First-principles data

crystal & space group & case & functional & average volume per atom [Å^3/atom] & observed \\
\hline
trigonal Tl4V2O7 (thallium pyrovanadate) & P-3m1, #164 & - & r2SCAN+U & 18 & volume = 18.17 Å³/atom (293 K, diffraction) \\
tetragonal Ta4Pt5Sn5 & I-4, #82 & - & PBE & 22 & - \\
NiZr2S4 & C2/m & no spin & r2SCAN+rVV10 & 19 & - \\
hexagonal PrAcI6 & P-6, #174 & - & r2SCAN+rVV10 & 40 & - \\
orthorhombic FeGe2As & I212121, #24 & - & r2SCAN & 22 & - \\
orthorhombic LaAuAl & Imm2, #44 & - & r2SCAN & 24 & - \\
cubic TiCu4In & F-43m, #216 & - & r2SCAN & 14 & - \\
rhombohedral Fe2GaMoO6 & R3, #146 & - & r2SCAN+U & 11 & - \\
NaAgSiS3 & Cc & - & HSEsol & 22 & - \\
monoclinic CrTiF5 & C2/c, #15 & - & r2SCAN+U+rVV10 & 13 & - \\
hexagonal Rh12As7 & P-6, #174 & - & PBE & 15 & - \\
Ce2Rh3Ga & R-3m & - & r2SCAN & 18 & - \\
trigonal LuCuTe2 & P3m1, #156 & - & r2SCAN+rVV10 & 27 & - \\
LiCaF3 & Pnma & no spin & PBE & 13 & - \\
V11Rh5 & P-4m2 & - & r2SCAN & 13 & - \\
AcCdInO4 & P21/c & - & r2SCAN & 15 & - \\
tetragonal ZrNb4Be2Si & I4/mcm, #140 & - & r2SCAN & 16 & - \\
Mn2Br3Cl3 & R3 & - & r2SCAN+rVV10 & 25 & - \\
tetragonal Li3CrO4Cl & P4/nmm, #129 & - & r2SCAN & 12 & - \\
Ba3Y4O9 & R32 & - & r2SCAN & 17 & - \\
cubic Mg2IrH6 & Fm-3m, #225 & - & r2SCAN & 8 & - \\
cubic RbSbBr6 & F-43m, #216 & - & r2SCAN+rVV10 & 36 & - \\
monoclinic P2S2F3 & Cm, #8 & - & r2SCAN+D4 & 19 & - \\
L21 Zr2TiAl & - & - & PBE & 20 & - \\